Formula  Symmetry  Case  Method  Remark  Result  experiment
zirconium disulphide (ZrS₂)  P6₃mc  +1% biaxial strain in the (0001) plane  SCAN+rVV10  -  hole effective mass mh* harmonically averaged over directions 0.876 m₀; E(ε) − E(0) 2.191 meV per atom; direction-averaged in-plane stress σip (positive for tension) 1.571 GPa  -
Zn3STe2  P3m1  +1% uniaxial strain along [1-100]  DFT-HSE06  -  computed minimum direct band gap 1.180 eV; hole effective mass mh* harmonically averaged over directions 0.332 m₀; E(ε) − E(0) 0.482 meV per atom; uniaxial tensile stress (negative in compression) 0.674 GPa  -
TaCu₅  P6̄2m  -  OFR2  -  average volume per atom 12.5 A^3/atom  -
BaCd2P2  P-3m1  +3% biaxial strain in the (11-20) plane, other dimensions held  DFT-PBEsol  without LO-TO splitting  highest phonon wavenumber at q = 0 (without LO–TO splitting) 240 cm^-1  unstrained BaCd2P2 (P-3m1): highest zone-centre phonon 262 cm⁻¹ (powder, Raman)